Computed values

- Hf5SSe8Te (space group No. 8), 2D sheet, 2 layers: DFT-LDA conduction band minimum below the vacuum level 5.30 eV
- TlMnCl3 (thallium manganese chloride) (space group No. 62): PET-OMat-S (machine-learned potential) volume 26.4 Å3/atom
- Ta3TiC3Si (space group No. 8), neutral V_Ta (site 3 of 3), 24-atom cell, from the pure elements: DFT-LDA (remark: doubtful: it includes the strain energy of another functional's geometry) energy of formation 4.60 eV
- CaZnSn, (001) thin film, about 8 Å thick (on the ordered crystal's own axes), with La for the outermost Ca: GGA-PBEsol mean nearest-neighbour (NN) spacing 2.825 Å, out-of-plane distance between the outermost atoms 7.401 Å, nearest-neighbor distance between a substituted site and the rest of the film 3.051 Å
- RhAu4 (space group No. 87), (101) slab, 10.2 Å film: optPBE-vdW (remark: doubtful: it includes the strain energy of another functional's geometry) E_surf 1.27 J m-2
- PbVAsO6 (space group No. 149), neutral vanadium interstitial, 27-atom cell: r2SCAN meta-GGA max. displacement of host atoms 0.328 Å
- Ge7Si4C (space group No. 8), neutral V_Ge (site 2 of 7), 36-atom cell, from the pure elements: HSE06 hybrid DFT (remark: doubtful: it includes the strain energy of another functional's geometry) energy of formation 2.44 eV
- Mn3Co5Ni2 (space group No. 123): GGA-PBEsol (remark: not the ground state) a-axis length 2.433 Å, lattice parameter c 17.46 Å, mass density 9.264 g/cm^3, mean nearest-neighbour (NN) spacing 2.418 Å, minimum distance between any two atoms 2.395 Å
- MoP2 (molybdenum diphosphide) (space group No. 36), Lu_Mo, 1 in 12: HSE06 hybrid DFT (remark: doubtful: it includes the strain energy of another functional's geometry) substitution energy E_sub 0.98 eV
- Sc10Sn3Sb3 (space group No. 157): HSE06 hybrid DFT DOS near EF (about ±0.4 eV) 0.561 states/eV per atom
- Sr3Pd (space group No. 63), Hf_Sr (14-fold site), 1 in 18: optB88-vdW DOS near EF (about ±0.4 eV) 0.821 states/eV per atom
- Pb5SnS4Se2 (space group No. 164): GGA-PBEsol elastic modulus C44 50.42 GPa, νH 0.269, polycrystalline longitudinal elastic wave velocity vl 3.607 km/s, polycrystalline transverse sound velocity 2.027 km/s, Debye temperature ΘD from the average sound velocity 226.4 K
- cristobalite-type germanium dioxide (space group No. 92), W_Ge, 1 in 8: HSE12 computed largest spacing between adjacent energy levels near the Fermi level 3.667 eV, computed gap between the highest occupied and lowest unoccupied levels 1.818 eV, net spin magnetic moment per cell 2 μ_B, largest local spin magnetic moment μ_spin 1.512 μ_B; vs measured: undoped GeO2 (rutile, P42/mnm): band gap 4.68 eV (10 K, optical absorption)
- Ba2LaNbO6 (space group No. 12), Cd_Nb, 1 in 4: HSE06 hybrid DFT (remark: doubtful: it includes the strain energy of another functional's geometry) substitution energy E_sub 13.23 eV
- TiMo4S8Se2, 2D sheet: GGA-PBEsol (remark: doubtful) conduction band minimum below the vacuum level 5.63 eV
- Sc3SiSe2 (space group Immm): r2SCAN meta-GGA volume 20.5 Å3/atom
- Hf2GaN (space group P63/mmc), neutral Ga interstitial, 32-atom cell: r2SCAN meta-GGA DOS near EF (about ±0.4 eV) 0.306 states/eV per atom
- Ca5In2 (space group No. 15), Hg_In, 1 in 8: r²SCAN+SOC DOS near EF (about ±0.4 eV) 0.597 states/eV per atom
- Sc2PtNiZn4 (space group No. 38): HISS computed band-gap energy 0.00 eV
- LaRhCoAs2 (space group P4/nmm): r2SCAN meta-GGA DOS near EF (about ±0.4 eV) 0.506 states/eV per atom
- TiV2Ir (space group No. 40), (110) slab, 7.8 Å film: vdW-DF-C09 (remark: doubtful: it includes the strain energy of another functional's geometry) E_surf 3.52 J m-2
- MgScRhPd (space group No. 216): r²SCAN+SOC DOS near EF (about ±0.2 eV) 0.471 states/eV per atom, average electron speed at the Fermi level 4.087 10⁵ m/s
- Hf3Zr9Mo3C14F (space group Cm): r2SCAN meta-GGA DOS near EF (about ±0.4 eV) 0.256 states/eV per atom
- ScGe (scandium monogermanide) (space group No. 62), Pb_Ge, 25% Pb: OFR2 DOS near EF (about ±0.4 eV) 0.530 states/eV per atom
- PdNiIn2 (space group No. 225), (110) slab, 4.5 Å film: GGA-PBEsol work function Φ 4.53 eV
- rock-salt scandium monosulfide, Se_S, 1 in 16: r2SCAN meta-GGA a-axis length 5.227 Å, avg. dopant–NN distance (6 neighbors) 2.722 Å, change in average atomic volume 0.995 %
- Nb6WMo5 (space group No. 71), (001) slab, 6.8 Å film: r2SCAN meta-GGA DOS near EF (about ±0.2 eV) 1.098 states/eV per atom
- CrRu2 (space group C2/m), (100) surface, 4.6 Å film: HSEsol DOS near EF (about ±0.2 eV) 0.790 states/eV per atom
- Ti4Ni3PtGe4 (space group No. 215): r2SCAN meta-GGA directionally averaged hole effective mass (harmonic mean) 0.736 m_e, G_VRH 84.79 GPa, aggregate Young's modulus Y (VRH) 216.3 GPa, excess enthalpy over a mechanical mixture of F-43m TiPtGe and F-43m TiNiGe 18.61 meV per atom, νH 0.276, polycrystalline longitudinal elastic wave velocity vl 5.997 km/s
- HfZrTi4N6 (space group No. 156), neutral V_N (site 2 of 6), 48-atom cell, from the pure elements: r²SCAN+SOC (remark: doubtful: it includes the strain energy of another functional's geometry) energy of formation 3.26 eV
- D019 WIr3 (space group P63/mmc): HSEsol DOS near EF (about ±0.4 eV) 0.425 states/eV per atom
- Zr3FeAl3Si2 (space group No. 189), Hf_Zr, 11.1% Hf: GGA-PBEsol DOS near EF (about ±0.4 eV) 0.647 states/eV per atom